| Crystal | Symmetry | Case | Theory | Cell volume per atom [Å³ per atom] | lab value |
|---|---|---|---|---|---|
| HfZrPtSe₃STe₂ | Cm, No. 8 | - | r2SCAN+D3(BJ) | 25 | - |
| Nb₂IrPt₅ | I4/mmm, No. 139 | -1% uniaxial strain parallel to [100] | r2SCAN+SOC | 15 | - |
| HfZrTiTe6 | R3 | - | r2SCAN+D3(BJ) | 30 | - |
| WMoPt₂ | Pmm2, No. 25 | - | PBEsol | 15 | - |
| Mg₂Hf₅Zr₃Zn₂ | Imm2, No. 44 | - | PBEsol | 21 | - |
| Na₂PdF₆ | P3̄m1, No. 164 | - | r²SCAN | 12 | - |
| In3Al3PAs5 | P3m1 | - | MS-PBEl | 26 | - |
| Cu₆SiO₈ | F4̄3m, No. 216 | - | MS-B86bl | 15 | - |
| CuAl2-type FeGe₂ | - | -2.4% uniaxial strain parallel to [001] | r²SCAN | 14 | - |
| orthorhombic SiSe2 | Ibam | at 2 GPa | PET-MAD-S 1.6+D3(BJ) (machine-learned potential) | 25 | SiSe2 (Ibam) at ambient pressure: volume = 28.25 Å³/atom (diffraction) |
| SrTl₂O₂ | R3̄m, No. 166 | - | rVV10 | 21 | - |
| Pt₃CuAl₂ | P4/mmm, No. 123 | - | optB86b-vdW | 14 | - |